Computed values

compound; space group; system; functional; remark; result; measured
Heusler InNi₂Mg; Fm3̄m; -; GGA-PBEsol; -; "electron-phonon coupling parameter 0.244; 300 K electron mean free path 15.44 nm"; -
monoclinic VTi₃Zr₄As₄; C2/m; -; GGA-PBEsol; -; atomic volume 17 A^3/atom; -
Mo2RhAl; Pmmm; -; GGA-PBEsol; -; ΔEf -0.2 eV/atom; -
hexagonal CuLaO₂; P6₃/mmc; -0.5% (0001) biaxial strain; AM05; -; theoretical Eg (direct) 2.604 eV; -
SrCaSSe; R3m; -; HSE06 hybrid DFT; -; theoretical Eg (direct) 3.891 eV; -
wurtzite MgSe; -; -; r2SCAN meta-GGA; -; atomic volume 26 A^3/atom; -
hexagonal GaPtBa; P6₃/mmc; -; GGA-PBEsol; -; "Hill shear modulus 11.67 GPa; E_VRH 32.97 GPa; elastic stiffness constant C11 102.3 GPa; elastic stiffness constant C12 87.30 GPa; elastic stiffness constant C13 40.87 GPa; elastic stiffness constant C33 65.84 GPa"; -
rhombohedral Al₅N₂AsSb₂; R3m; -; PET-OMAD-S (machine-learned potential); -; ΔEf -0.3 eV/atom; -
TiAuAl; F-43m; -; r2SCAN meta-GGA; -; average electron effective mass 0.73 mₑ; -
tetragonal Cu₅Ag; P4/mmm; at a pressure of 5 GPa; HSE06 hybrid DFT; -; density of states N(E) averaged over approximately EF ± 0.2 eV 0.228 states/eV per atom; -
monoclinic InKSi₂O₆; C2/c; -; r2SCAN meta-GGA; -; ΔEf -2.6 eV/atom; -
rhombohedral In₃ScCd₂O₈; R3̄m; -; r2SCAN meta-GGA; -; "reciprocal of the direction-averaged inverse hole effective mass 1.388 mₑ; largest normal-mode wavenumber at the simulation cell's Brillouin-zone center 608.4 cm^-1; alloy formation enthalpy from the Fd3̄m parent compounds CdIn₂O₄ and CdSc₂O₄ 17.35 meV atom⁻¹"; -
trigonal ordered Sn₀.₅Ge₀.₅; P3̄m1; at a pressure of 4 GPa; MACE-MPA-0 (machine-learned potential); -; atomic volume 28 A^3/atom; -
orthorhombic Ga₃BP₃Sb; Amm2; -; r2SCAN meta-GGA; -; ΔEf -0.3 eV/atom; -
trigonal Pd₃Mg₂Sb; P3̄m1; +1.2% (0001) biaxial strain; GGA-PBEsol; -; atomic volume 17 A^3/atom; -
monoclinic Th₂HfO₃I₆; Cm; -; HSE06+D3(BJ); -; theoretical band gap 2.0 eV; -
ZrAuZn; I4mm; -; GGA-PBEsol; without LO-TO splitting; highest Γ-point phonon frequency 195 cm^-1; -
cubic PtTl₂Cl₆; Fm3̄m; -; PET-OMAD-S (machine-learned potential); -; atomic volume 25 A^3/atom; volume = 25.79 Å³/atom (diffraction)
tetragonal Hg₃Ti₂Hf; P4/mmm; -; PBEsol+DMFT; -; "maximum long-time d-shell magnetic moment in the paramagnetic phase 0.466 μ_B; maximum equal-time d-shell moment 1.814 μ_B; quasiparticle mass enhancement factor m*/mb 1.330"; -
YLuHgO2; I4mm; -; r2SCAN meta-GGA; -; atomic volume 18 A^3/atom; -
Ga2Al2S2TeSe3; P1; -; GGA-PBEsol; -; "aggregate compressional wave velocity VP 3.717 km/s; speed of sound (shear waves, polycrystal) 2.200 km/s; Debye characteristic temperature from elastic data 249.1 K"; -
tetragonal AlBa₃O₅; I4/mcm; -; AM05; -; density of states N(E) averaged over approximately EF ± 0.4 eV 0.815 states/eV per atom; -
trigonal Mg₂Pd₂Sc; P3̄m1; -; r2SCAN meta-GGA; -; atomic volume 19 A^3/atom; -
2H delafossite CuYO₂; -; -1% (0001) biaxial strain; r2SCAN+rVV10; -; atomic volume 15 A^3/atom; -